With DFT-r2SCAN, we obtain for MgZnGeS4 in I-4 (+2.4% uniaxial strain along [110], other dimensions held) (remark: without LO-TO splitting) a maximum zone-center phonon frequency (no LO-TO splitting) of 380 cm-1. With DFT (LDA), we obtain for RhCu2Ga in P4/mmm (remark: doubtful: differences from other cells or methods may come from unequal k-meshes, smearings or other settings; without LO-TO splitting) a maximum zone-center phonon frequency (no LO-TO splitting) of 263 cm-1. Calculations on Bi2CsF7 in Cmmm, No. 65 (P = 5 GPa) with DFT-PBEsol (remark: without LO-TO splitting) yield a maximum zone-center phonon frequency (no LO-TO splitting) of 494 cm-1. Calculations on Mg2Pd3Sb in P-3m1, No. 164 (+2.4% biaxial strain in (0001), no Poisson relaxation) with DFT-PBEsol (remark: without LO-TO splitting) yield a maximum zone-center phonon frequency (no LO-TO splitting) of 253 cm-1. With MACE-MPA-0 (machine-learned potential), we obtain for F6MoV in R-3, No. 148 (uniaxial [11-20] strain of +1.5%) (remark: without LO-TO splitting) a maximum zone-center phonon frequency (no LO-TO splitting) of 540 cm-1. Calculations on As4GaSb3 in P-3m1, No. 164 (constrained to the GaAl3As4 lattice) with DFT-PBEsol (remark: without LO-TO splitting) yield a maximum zone-center phonon frequency (no LO-TO splitting) of 247 cm-1. With PET-OMat-S (machine-learned potential), we obtain for MgMnSe2 in Cm, No. 8 (remark: not the ground state; without LO-TO splitting) a maximum zone-center phonon frequency (no LO-TO splitting) of 280 cm-1. With DFT (LDA), we obtain for CdCu2GeS2Se2 in Fmm2, No. 42 (remark: without LO-TO splitting) a maximum zone-center phonon frequency (no LO-TO splitting) of 339 cm-1. With DFT-HSE06, we obtain for BaCoNiSb2 in I-4m2, No. 119 (remark: doubtful: it relaxed to a cell whose proportions differ from the given one's by over 8%; without LO-TO splitting) a maximum zone-center phonon frequency (no LO-TO splitting) of 169 cm-1. Calculations on CaNi4O8 in R-3m, No. 166 ((0001) in-plane biaxial strain of +1%) with SevenNet-l3i5 (machine-learned potential) (remark: without LO-TO splitting) yield a maximum zone-center phonon frequency (no LO-TO splitting) of 544 cm-1. Calculations on MgFePt2 in P4/mmm (-0.5% biaxial strain in the (001) plane) with EAM (force field) (remark: doubtful: it relaxed to a cell whose proportions differ from the given one's by over 8%; without LO-TO splitting) yield a maximum zone-center phonon frequency (no LO-TO splitting) of 264 cm-1. With DFT-r2SCAN, we obtain for MgIn2SnO6 in R3 (+1% uniaxial strain along [1-100], other dimensions held) (remark: without LO-TO splitting) a maximum zone-center phonon frequency (no LO-TO splitting) of 626 cm-1. With DFT-r2SCAN, we obtain for Pb4S3Se2Zn in R3m, No. 160 (constrained to the Pb4CdS3Se2 lattice) (remark: without LO-TO splitting) a maximum zone-center phonon frequency (no LO-TO splitting) of 235 cm-1. Calculations on Ge2LaMnPd in I-4m2, No. 119 with DFT-r2SCAN (remark: without LO-TO splitting) yield a maximum zone-center phonon frequency (no LO-TO splitting) of 224 cm-1. With DFT-PBEsol, we obtain for Ag2Co3Ru3 in P3m1, No. 156 (remark: not the ground state; without LO-TO splitting) a maximum zone-center phonon frequency (no LO-TO splitting) of 292 cm-1. Calculations on Au2Ca2PSb in P3m1, No. 156 with WC (remark: without LO-TO splitting) yield a maximum zone-center phonon frequency (no LO-TO splitting) of 228 cm-1. Calculations on CsSbTe2 in R3m, No. 160 with DFT-PBEsol (remark: without LO-TO splitting) yield a maximum zone-center phonon frequency (no LO-TO splitting) of 151 cm-1. Calculations on Ba2In3Mg in Cm, No. 8 ((001) in-plane biaxial strain of -0.75%) with DFT-r2SCAN (remark: without LO-TO splitting) yield a maximum zone-center phonon frequency (no LO-TO splitting) of 217 cm-1. Calculations on LaNPdSi in P4/nmm, No. 129 with DFT-HSE06 (remark: without LO-TO splitting) yield a maximum zone-center phonon frequency (no LO-TO splitting) of 818 cm-1. Calculations on AuCsMgTe2 in Cmme, No. 67 with DFT-PBEsol (remark: without LO-TO splitting) yield a maximum zone-center phonon frequency (no LO-TO splitting) of 282 cm-1. Calculations on TiIr2Al in Fm-3m with DFT-r2SCAN (remark: without LO-TO splitting) yield a maximum zone-center phonon frequency (no LO-TO splitting) of 315 cm-1. With DFT-HSE06, we obtain for CaCo3GeSn in P-6m2, No. 187 (remark: without LO-TO splitting) a maximum zone-center phonon frequency (no LO-TO splitting) of 313 cm-1. With SevenNet-l3i5 (machine-learned potential), we obtain for B5N4P in I-4m2, No. 119 (remark: doubtful: it relaxed to a cell whose proportions differ from the given one's by over 8%; without LO-TO splitting) a maximum zone-center phonon frequency (no LO-TO splitting) of 1143 cm-1. With DFT-HSE06, we obtain for BaO6WZr in P312, No. 149 (remark: without LO-TO splitting) a maximum zone-center phonon frequency (no LO-TO splitting) of 809 cm-1. Calculations on NaCuSe in Cmcm (at 4 GPa) with DFT-r2SCAN (remark: without LO-TO splitting) yield a maximum zone-center phonon frequency (no LO-TO splitting) of 323 cm-1. Calculations on Au2BaGa2Hf in P-6m2, No. 187 with DFT-PBEsol (remark: without LO-TO splitting) yield a maximum zone-center phonon frequency (no LO-TO splitting) of 202 cm-1. With HSE12s, we obtain for CoIr3 in Pm-3m, No. 221 (constrained to the Ir3Rh lattice) (remark: without LO-TO splitting) a maximum zone-center phonon frequency (no LO-TO splitting) of 230 cm-1. Calculations on Al2WZn in I-4m2, No. 119 (P = 10 GPa) with DFT-PBEsol (remark: without LO-TO splitting) yield a maximum zone-center phonon frequency (no LO-TO splitting) of 395 cm-1. With optB88-vdW, we obtain for LaAu5 in P6/mmm (remark: without LO-TO splitting) a maximum zone-center phonon frequency (no LO-TO splitting) of 205 cm-1. With PET-OMAD-S+D3(BJ) (machine-learned potential), we obtain for S in Cmme (remark: without LO-TO splitting) a maximum zone-center phonon frequency (no LO-TO splitting) of 699 cm-1. Experiment gives S (Fddd) a highest zone-centre phonon of 477 cm⁻¹ (the highest of the modes with A_g symmetry, below 20 K, by vibrational spectroscopy). With DFT-HSE06, we obtain for 211 MAX phase AlCV2 (uniaxial [1-100] strain of +3%) (remark: without LO-TO splitting) a maximum zone-center phonon frequency (no LO-TO splitting) of 719 cm-1. Calculations on hcp Ag in P63/mmc, No. 194 with DFT-r2SCAN (remark: without LO-TO splitting) yield a maximum zone-center phonon frequency (no LO-TO splitting) of 161 cm-1.